DFT results

Formula & Space group & System & Functional & Cell volume per atom [Å³ per atom] & expt. \\
\hline
RuFeS4 & P2/m & - & WC & 14.3 & - \\
NiPtRh6 & P-6m2 & - & PBEsol & 13.5 & - \\
pyrite-type PtP2 & Pa-3 & +3% biaxial strain in the (001) plane & PET-OMat-S (machine-learned potential) & 16.6 & unstrained PtP2 (Pa-3): volume = 15.40 Å³/atom (diffraction) \\
Ga2Mn3V3N2 & P-4m2 & biaxially strained by -1.5% in the (110) plane & PBE & 11.4 & - \\
In4SSeTe4 & C2/m & - & PBE+D3(BJ) & 27.8 & - \\
trigonal Te & - & - & r2SCAN+D4 & 34.9 & volume = 33.99 Å³/atom (diffraction) \\
NiCo3Si8 & Cmmm & uniaxial strain ε = +4.5% along [100] & PBE & 13.2 & - \\
Hg3Zn3BeS7 & R3m & - & PET-OMat-S (machine-learned potential) & 22.0 & - \\
AlB5P6 & Amm2 & - & GFN1-xTB (tight binding) & 17.6 & - \\
InSc2 & P6_3/mmc & biaxially strained by -3.6% in the (10-10) plane & PBEsol & 21.3 & - \\
Nb5N6 & P63/mcm & +3% biaxial strain in the (11-20) plane & PET-OMat-S (machine-learned potential) & 11.8 & unstrained Nb5N6 (P63/mcm): volume = 11.02 Å³/atom (diffraction) \\
PbAs2O6 & P-31m & pressure: 7.5 GPa & PET-OMat-S (machine-learned potential) & 12.5 & - \\